Simulation summary

Within PET-OMat-S (machine-learned potential), kesterite-type Cu$_{2}$ZnGeTe$_{4}$ (biaxial ε$_{∥}$ = +1%, (110) plane) is found to have an average volume per atom of 28.4 Å^3/atom.
cubic BN was studied in AFQMC, where its average volume per atom equals 5.9 Å^3/atom. Experiment gives BN (F-43m) a volume of 5.91 Å³/atom (diffraction).
SbAs$_{5}$P$_{6}$ (No. 157) was studied in rVV10, where its average volume per atom equals 24.6 Å^3/atom.
Hf$_{2}$In$_{2}$N (No. 166) (P = 12 GPa) was studied in DFT-r2SCAN, where its average volume per atom equals 17.2 Å^3/atom.
Within MACE-MPA-0 (machine-learned potential), CsK$_{2}$Br$_{3}$ (No. 71) (P = 2 GPa) is found to have an average volume per atom of 37.1 Å^3/atom.
Within DFT-PBEsol, Rb$_{2}$TaSCl$_{5}$ (No. 107) is found to have an average volume per atom of 27.8 Å^3/atom.
Ba$_{2}$AuCu (No. 160) (+2.4% uniaxial strain parallel to [1$\bar{1}$00]) was studied in DFT-PBEsol, where its average volume per atom equals 36.3 Å^3/atom.
Within DFT (LDA), half-Heusler CuMgBi is found to have an average volume per atom of 20.9 Å^3/atom.
Within MACE-MPA-0 (machine-learned potential), ZrTi$_{2}$Ni$_{3}$Si$_{3}$ (No. 156) (biaxial ε$_{∥}$ = -1.5%, (0001) plane) is found to have an average volume per atom of 14.8 Å^3/atom.
VTaNbC3 (P4mm) was studied in DFT-HSE06, where its average volume per atom equals 10.4 Å^3/atom.
Within rVV10, PSF$_{3}$ (No. 31) (P = 1 GPa) is found to have an average volume per atom of 16.9 Å^3/atom.
Within DFT-PBEsol, Ba$_{2}$Cu$_{3}$S$_{5}$ (No. 65) is found to have an average volume per atom of 23.0 Å^3/atom.
Within PET-MAD-S 1.6 (machine-learned potential), MgPb$_{2}$SSe$_{2}$ (No. 36) is found to have an average volume per atom of 27.6 Å^3/atom.
Ca$_{2}$SnTe$_{3}$ (No. 71) (-1% uniaxial strain parallel to [010]) was studied in DFT-PBEsol, where its average volume per atom equals 31.2 Å^3/atom.
Within DFT-r2SCAN, KGaSnS$_{4}$ (No. 82) (biaxial ε$_{∥}$ = -0.75%, (001) plane) is found to have an average volume per atom of 28.3 Å^3/atom.
Within DFT (LDA), Nb2CP2 (C2/m) is found to have an average volume per atom of 13.3 Å^3/atom.
IrPt$_{3}$Rh$_{4}$ (No. 166) (P = 4.5 GPa) was studied in DFT-r2SCAN, where its average volume per atom equals 14.2 Å^3/atom.
chalcopyrite ZnSnP$_{2}$ (+3% uniaxial strain parallel to [110]) was studied in PET-OMat-S (machine-learned potential), where its average volume per atom equals 23.6 Å^3/atom.
greenockite (CdS) (+1% uniaxial strain parallel to [1$\bar{1}$00]) was studied in PET-OMat-S (machine-learned potential), where its average volume per atom equals 26.3 Å^3/atom. In the lab, unstrained CdS (P63mc) shows a volume of 25.12 Å³/atom (diffraction).
O6RuScSr2 (No. 225) was studied in mBEEF (remark: not the ground state), where its average volume per atom equals 12.9 Å^3/atom.
YNbO$_{4}$ (No. 141) was studied in optB88-vdW, where its average volume per atom equals 14.8 Å^3/atom. In experiments on YNbO4 (C2/c), the volume is 12.22 Å³/atom (diffraction).
SrAg$_{2}$SnSi (No. 107) was studied in PET-OMAD-S (machine-learned potential), where its average volume per atom equals 22.0 Å^3/atom.
Within r2SCAN+D3(BJ)-ATM, YSeF (No. 12) is found to have an average volume per atom of 21.0 Å^3/atom. Measurements on YSeF (Pnma) find a volume of 21.28 Å³/atom (diffraction).
AlGaP$_{2}$ (No. 31) was studied in DFT-r2SCAN, where its average volume per atom equals 21.5 Å^3/atom.
Hf$_{3}$NbC$_{2}$Si$_{2}$ (No. 156) was studied in DFT-r2SCAN, where its average volume per atom equals 15.0 Å^3/atom.
Within GFN1-xTB (tight binding), CoSi (No. 62) (biaxial ε$_{∥}$ = -1.2%, (001) plane) (remark: doubtful: it relaxed to a cell whose proportions differ from the given one's by over 8%) is found to have an average volume per atom of 12.4 Å^3/atom.
Al$_{4}$GeHfO$_{10}$ (No. 38) was studied in DFT-PBEsol, where its average volume per atom equals 10.5 Å^3/atom.
LaPdZnGa$_{2}$ (No. 119) was studied in HSE12+SOC, where its average volume per atom equals 19.8 Å^3/atom.
Within DFT-HSE06, AlB2-type HfB$_{2}$ (No. 191) is found to have an average volume per atom of 9.9 Å^3/atom. In the lab, it shows a volume of 9.90 Å³/atom (diffraction).
Within DFT-PBEsol, Ti$_{4}$RhPd (No. 123) (biaxial ε$_{∥}$ = -3%, (001) plane) is found to have an average volume per atom of 15.0 Å^3/atom.
Within optPBE-vdW, Cd4HgSeTe4 (Imm2) is found to have an average volume per atom of 35.5 Å^3/atom.
Ni$_{3}$PtN (No. 221) was studied in optB88-vdW, where its average volume per atom equals 11.0 Å^3/atom.